DFT results

| Compound | Symmetry | Case | Functional | Remark | Result | observed |
|---|---|---|---|---|---|---|
| NiFe2 | #227 | - | EAM (force field) | - | V/N 12.3 Å3/atom | - |
| NiTaSi | #216 | at 15 GPa | MACE-MPA-0 (machine-learned potential) | - | lowest ω_opt(Γ) (< 0 if imaginary) 230.1 cm⁻¹ | - |
| LiHfIrSi | F-43m | - | LDA | - | V/N 14.1 Å3/atom | - |
| Er2O2S | #164 | - | SevenNet-0 (machine-learned potential) | - | V/N 16.1 Å3/atom | - |
| MnSi4 | #229 | at the lattice parameters of MnGe4 | OFR2 | - | magnetization M 0.55 μ_B/atom | - |
| ZnNaP | #194 | - | GW (G0W0@r²SCAN) | - | calculated minimum direct energy gap 2.165 eV | - |
| SnGeSiO6 | #149 | (0001) plane strained biaxially by -4.5%, remaining dimensions unchanged | HSE06 | - | calculated minimum direct energy gap 6.055 eV; energy difference ΔE with respect to the unstrained lattice 88.84 meV/atom; mean in-plane stress σ∥ (positive = tensile) -36.66 GPa | - |
| Cu3PSe4 | I-42m | - | LDA (VWN) | - | calculated band gap Eg 0.00 eV | Cu3PSe4 (Pmn21): band gap = 1.35 eV (optical band gap) |
| La2GeMoO8 | #82 | - | HSE03+SOC | - | calculated band gap Eg 3.80 eV | - |
| beta-Sn | I41/amd | - | PBEsol | - | density of states N(E) averaged over approximately EF ± 0.2 eV 0.468 states/eV per atom; mean magnitude of the group velocity on the Fermi surface 12.80 10⁵ m/s | - |
| LaGeNO2 | Imma | - | r2SCAN | doubtful | orientationally averaged effective hole mass (harmonic average) 0.895 mₑ | - |
| GdPd2In | Fm-3m | +2% biaxial strain in the (001) plane | r2SCAN | - | lowest ω_opt(Γ) (< 0 if imaginary) 63.13 cm⁻¹ | - |